Calculated properties

| formula | symmetry | functional | remark | result | measured |
|---|---|---|---|---|---|
| Na2O2 | Immm | r²SCAN+rVV10 | - | net magnetic moment μ 0.00 Bohr magnetons per atom | - |
| GaIrMg | Pnma | r²SCAN | - | formation energy -0.43 eV/atom | - |
| Li2NdTe2 | P-3m1 | r²SCAN | - | volume per atom 26.7 Å^3/atom | - |
| rucklidgeite (Bi2PbTe4) | - | rev-vdW-DF2 | - | formation energy -0.28 eV/atom | formation enthalpy = -150 kJ/mol, or -0.222 eV/atom |
| cubic perovskite CsCdBr3 | Pm-3m | r²SCAN | - | volume per atom 34.0 Å^3/atom | volume = 30.28 Å³/atom (diffraction) |
| Co3Zr2Si | R-3m | r²SCAN | - | formation energy -0.47 eV/atom | - |
| Nb2VGa | P42/mmc | PBE | - | maximum atomic magnetic moment μ_max 0.68 μB; magnetization 0.18 T; magnitude of the spin polarisation of the Fermi-level density of states 7 %; energy change from FM to the most stable non-FM ordering 4.3 meV per magnetic atom | - |
| Cd3LaAs3 | P63/mmc | HSE06 | - | calculated minimum direct energy gap 0.88 eV | - |
| MnCsTe2 | I-4m2 | r²SCAN | - | volume per atom 38.0 Å^3/atom | - |
| GdNaSe2 | R-3m | r²SCAN | - | calculated minimum direct energy gap 2.33 eV | - |
| Sr3Pd5Zn4 | C2/m | r²SCAN | - | net magnetic moment μ 0.00 Bohr magnetons per atom | - |
| ordered In0.75Ga0.25S | P-6m2 | r²SCAN | the crystal is unstable | reaction energy for loss of solid sulfur 1.36 eV per S atom | - |
| LuFe2Ga2 | I4/mmm | r²SCAN | the magnetic order is undecided | net magnetic moment μ 0.88 Bohr magnetons per atom | - |
| MgSn2F6 | P21/c | r²SCAN | - | incompressibility 12 GPa | - |
| W3FeLiCl12 | P312 | r²SCAN+U+rVV10 | the magnetic order is undecided | maximum atomic magnetic moment μ_max 3.59 μB; magnetization 0.03 T; energy change from FM to the most stable non-FM ordering -27 meV per magnetic atom | - |
| Cs2ZrF6 | P-3m1 | DD-r²SCANH with spin-orbit coupling | - | DD-r2SCANH minimum direct gap minus fundamental gap 0.00 eV | - |
| wolframite-type MoMnO4 | - | r²SCAN | - | volume per atom 11.2 Å^3/atom | MoMnO4 (C2/m): volume = 14.23 Å³/atom (diffraction) |
| La3Se4 | I-43d | r²SCAN | - | volume per atom 26.9 Å^3/atom | volume = 26.56 Å³/atom (diffraction) |
| double perovskite CoCa2TeO6 | - | r²SCAN+U | - | mass density 5.11 g cm⁻³; E_hull (compound itself excluded from the hull) -15 meV per atom | - |
| Cr4CoO10 | P42/mnm | r²SCAN+U | - | maximum atomic magnetic moment μ_max 1.85 μB; magnetization 0.59 T; magnitude of the spin polarisation of the Fermi-level density of states 100 %; energy change from FM to the most stable non-FM ordering 81 meV per magnetic atom | - |
| CsCdAsS3 | Ama2 | r²SCAN | - | volume per atom 29.1 Å^3/atom | CsCdAsS3 (P21/c): volume = 29.41 Å³/atom (296 K, diffraction) |
| CaTe | F-43m | HSEsol | - | formation energy -1.55 eV/atom | CaTe (B1, Fm-3m): formation enthalpy = -263.6 kJ/mol (298.15 K) |
| Ag2PtLa | Cmcm | PBE | - | mass density 10.27 g cm⁻³; cohesive energy of the solid 4.23 eV/atom; D(E_F) 0.42 per eV per atom | - |
| Na2Bi | P-62c | r²SCAN | - | volume per atom 29.2 Å^3/atom | - |
| CrNaRb2Cl6 | Fm-3m | r²SCAN+U | - | net magnetic moment μ 0.00 Bohr magnetons per atom | - |
| trigonal K2SiH6 | - | r²SCAN | - | mass density 1.69 g cm⁻³; E_hull (compound itself excluded from the hull) 18 meV per atom; cohesive energy of the solid 2.50 eV/atom | - |
| MgSnP2 | I-42d | PBE | - | formation energy -0.34 eV/atom | - |
| IrKSe2 | R-3m | r²SCAN+rVV10 | - | volume per atom 22.5 Å^3/atom | - |
| HgKClF2 | Pm | HSE06 | - | calculated minimum direct energy gap 4.22 eV | - |
| Cu2IO6 | C2/m | r²SCAN+rVV10 | the magnetic order is undecided | net magnetic moment μ 0.33 Bohr magnetons per atom | - |
| Zn2SiS4 | I-4 | r²SCANh | - | calculated E_gap 3.86 eV | - |
| LiAsSe2 | R-3 | r²SCAN | - | net magnetic moment μ 0.00 Bohr magnetons per atom | - |